- cobalt telluride (CoTe) (P63/mmc), same cell size and shape as CrTe: LAK magnetic moment 1.17 μB/atom
- manganese iron arsenide (MnFeAs) (P-62m): DFT-PBE magnetic moment 1.48 μB/atom
- manganese cobalt oxide (MnCo2O4) (I41/amd): DFT-PBE magnetic moment 0.00 μB/atom [experiment: MnCo2O4 (spinel, Fd-3m): saturation moment per atom 0.0057 μB]
- TiCrCN (R3m): DFT-PBEsol (remark: not the ground state) magnetic moment 0.39 μB/atom
- ErAs (Fm-3m): DFT-PBEsol magnetic moment 1.37 μB/atom
- iron nitride (Fe3N4) (Fd-3m): DFT-PBE magnetic moment 0.43 μB/atom
- rubidium copper aluminum nitride (RbCuAlN2) (P-4m2), (001) biaxial strain, ε = +1%: DFT (LDA) magnetic moment 0.15 μB/atom
- hexagonal Laves phase Fe2Ti: DFT-r2SCAN (remark: doubtful) magnetic moment 1.14 μB/atom
- NiAs-type MnSb (P63/mmc): LAK magnetic moment 1.78 μB/atom [experiment: saturation moment per atom 1.75 μB]
- potassium rubidium manganese oxide (KRbMn2O3) (R-3m), under 3 GPa pressure: DFT-PBE magnetic moment 1.13 μB/atom
- hafnium cobalt nickel silicide (HfCoNiSi2) (I-4m2), (100) biaxial strain, ε = -1.5%: DFT-PBEsol magnetic moment 0.08 μB/atom
- Ru-Co-Ni compound Ru3Co2Ni (P4/mmm), same cell size and shape as Fe3Co2Ni: DFT-PBE magnetic moment 0.53 μB/atom
- Ni-Ag-Pt compound NiAgPt2 (P4/mmm): DFT-PBE magnetic moment 0.26 μB/atom
- hafnium vanadium oxide (HfVO4) (P21), AFM, alternating (010) planes: DFT-PBEsol magnetic moment 0.06 μB/atom
- barium ruthenium tantalum oxide (Ba2RuTaO6) (P4/mmm), (001) biaxial strain, ε = +3.6%: DFT-PBEsol magnetic moment 0.12 μB/atom
- LiV2O5 (Pmmn): HSE03 magnetic moment 0.12 μB/atom
- manganese oxide (Mn2O3) (Ia-3), +1.5% strain along [001], no Poisson relaxation: DFT-PBEsol magnetic moment 1.60 μB/atom
- gold indium chromium telluride (AuInCr4Te8) (F-43m): DFT-PBEsol magnetic moment 0.84 μB/atom
- Ca4V3RuO12 (I4/mmm): PBE+U magnetic moment 0.05 μB/atom
- antiperovskite NiFe3N: DFT-PBE magnetic moment 1.48 μB/atom [experiment: saturation moment per atom 1.43 μB (powder)]
- calcium ruthenium titanium oxide (CaRu2TiO6) (R32): DFT-PBE magnetic moment 0.18 μB/atom
- MoVSe4 (P-6m2): DFT-r2SCAN magnetic moment 0.16 μB/atom
- CoPd3 (P4/mmm): DFT (LDA) magnetic moment 0.65 μB/atom [experiment: CoPd3 (phase not stated): saturation moment per atom 0.85 μB (extrapolated to 0 K and infinite field, magnetic induction)]
- LuFe2O4 (C2/m), -1% biaxial strain in the (001) plane: DFT-PBE magnetic moment 0.00 μB/atom [experiment: unstrained LuFe2O4 (charge-ordered layered rhombohedral-derived, R-3m): saturation moment per atom 0.4143 μB (magnetisation)]
- AlFeN2O8 (C2): DFT-PBEsol magnetic moment 0.42 μB/atom
- manganese chloride (MnCl2) (C2/m), uniaxially strained by +2% along [100]: DFT-HSE06 magnetic moment 0.00 μB/atom
- cobalt nickel silicide (CoNiSi) (F-43m), same cell size and shape as PtNiSi: LDA (VWN) magnetic moment 0.54 μB/atom
- Fe3Pt2Ni3 (P4mm): DFT-PBEsol magnetic moment 1.40 μB/atom
- Mn-Pt-Ni compound MnPtNi2 (C2/m): DFT-PBEsol magnetic moment 1.27 μB/atom
- CrAgP2Se6, 2D form, uniaxially strained in-plane by +3.6%, normal to a shortest lattice vector, remaining dimensions unchanged: DFT-HSE06 magnetic moment 0.30 μB/atom
- sodium bismuth cobalt oxide (Na3BiCo2O6) (C2/m): PBE+U magnetic moment 0.50 μB/atom
- vanadium selenide (V2Se5) (Pbam), under 10 GPa pressure: DFT-PBEsol magnetic moment 0.19 μB/atom